Simulation summary

InGaSSe, substitutional Br impurity at the S site in a sheet, on 1 of 9 sublattice sites
functional: DFT (PBE)
calculated largest eigenvalue gap in the neighborhood of the Fermi level: 1.280 eV
calculated energy gap between occupied and unoccupied states: 0.000 eV

half-Heusler YAuSn(110) slab (F-43m), 4.7-Å-thick slab
functional: DFT (PBE)
electron affinity χ: 3.5 eV

TaGa3 (I4/mmm)
functional: PET-OMat-S (machine-learned potential)
volume per atom: 16 Å3/atom
measured: volume = 16.05 Å³/atom (diffraction)

Pt3Ag2 (C2/m)
functional: DFT (r2SCAN)
enthalpy of formation: 0.0 eV/atom

CaF2-type cobalt disilicide(111) slab, 6.2-Å-thick slab
functional: DFT (PBEsol)
remark: doubtful: it includes the strain energy of another functional's geometry
E_surf: 1.6 J/m2

Na5Cl3Br2(100) slab (C2/m), 9.1-Å-thick slab
functional: DFT (r2SCAN)
electron affinity χ: 1.5 eV

Pb5SnS3Se3 (P1), substitutional Br impurity at the S site (next to 5 Pb and 1 Sn), on 1 of 6 sublattice sites
functional: DFT (PBEsol)
a: 4.292 angstrom
unit-cell parameter b: 7.398 angstrom
length of lattice vector c: 11.13 angstrom
average bond length at the dopant site (6 nearest neighbors): 3.131 angstrom
per-atom volume change ΔV/V0: 2.119 %

Sb2SeTe2 (R3m), free-standing 2D crystal, layer count 3
functional: HSE06@PBE
remark: doubtful
electron affinity χ: 4.0 eV

SnGeSi3 (R3m), neutral Si vacancy (site 1 of 6), 30-atom cell, from the pure elements
functional: PET-MAD-S 1.6 (machine-learned potential)
energy of formation: 3.0 eV

LiCuS(11-20) slab (P6_3/mmc), 3.9-Å-thick slab
functional: revPBE+D3(BJ)
remark: doubtful: it includes the strain energy of another functional's geometry
E_surf: 1.0 J/m2

MgZnO2 (I4_1/amd), neutral O vacancy, 32-atom cell, μi = μi(pure element)
functional: SevenNet-0 (machine-learned potential)
energy of formation: 5.6 eV

Cd3Zn2S5 (Cm), neutral Zn vacancy (site 2 of 2), 30-atom cell, μi = μi(pure element)
functional: WC
remark: doubtful: it includes the strain energy of another functional's geometry
energy of formation: 4.2 eV